optB86b-vdW predicts that X1-Lu2SiO5 has a calculated widest band gap in the vicinity of the Fermi level of 4.535 eV and a calculated HOMO-LUMO energy gap ΔEHL of 4.535 eV. As measured, Lu2SiO5 (C2/c) has an optical gap of 6.6 eV (8 K).

r2SCAN+SOC gives the (101) face of Zr5Te4 (#87) (14.3 Å thick film) a work function Φ of 3.44 eV.

PBEsol predicts that antiperovskite InSm3N has a density of states N(E) averaged over approximately EF ± 0.4 eV of 4.135 states/eV per atom, a spin polarization around the Fermi energy of 83.50 % and a largest local magnetic moment (spin contribution) of 5.356 μ_B.

PBEsol predicts that Al4Mo2Nb3Ti (#1) has a volume per atom of 16.0 A^3/atom.

vdW-DF predicts that the (100) face of Al3In2P2As3 (#5) (9.1 Å thick film) has an electron affinity (EA) of 3.33 eV.

r²SCAN predicts that beta-Y2Si2O7 (C2/m) has a Voigt–Reuss–Hill shear modulus of 62.61 GPa, a Hill-averaged Young's modulus of 164.7 GPa, a ν_VRH of 0.316, a longitudinal wave speed cL in a polycrystal of 7.617 km/s, a polycrystalline shear wave velocity of 3.954 km/s and a Debye characteristic temperature from elastic data of 559.7 K. When it is measured, the shear modulus is 65 GPa, the Young's modulus is 188 GPa (beta (type C), ceramic, 300 K, nanoindentation) and the Poisson's ratio is 0.32.

PET-MAD-S 1.6 (machine-learned potential) gives Ti2NbZn (I4/mmm) a lowest zone-center optical phonon frequency (negative if imaginary) of 148.7 cm^-1.

HSE06 gives the (001) face of In6Ni4La (#121) (4.7 Å thick film) a calculated VBM–CBM gap of 0.00 eV.

vdW-DF3-opt2 gives W3Li4Na2O12 (#2) an average electron effective mass of 0.75 mₑ.

vdW-DF2 gives the (001) face of BiLuO4 (#13) (8.1 Å thick film) (remark: doubtful: it includes the strain energy of another functional's geometry) a surface formation energy of 0.96 J/m2.

LDA gives the (010) face of NbYO4 (#13) (5.4 Å thick film) (remark: doubtful: it includes the strain energy of another functional's geometry) a surface formation energy of 1.80 J/m2.

PBEsol predicts that the (10-10) face of Pt5Co (#189) (8.2 Å thick film) has a work function Φ of 5.38 eV.

r²SCAN gives BiAu2Ag2In2Sb (#38) an E_f of -0.02 eV/atom.

HSE06 predicts that the (010) face of Mo2WGe6 (#71) (12.3 Å thick film) has a density of states N(E) averaged over approximately EF ± 0.2 eV of 0.302 states/eV per atom.

LDA predicts that a Hf substitutional on Mo in MoMgN2 (#194) (12.5% Hf substitution) has a calculated HOMO-LUMO energy gap ΔEHL of 0.000 eV.

PBEsol gives the (100) face of Al2PtSrSi (#107) (12.6 Å thick film) a density of states N(E) averaged over approximately EF ± 0.2 eV of 0.370 states/eV per atom.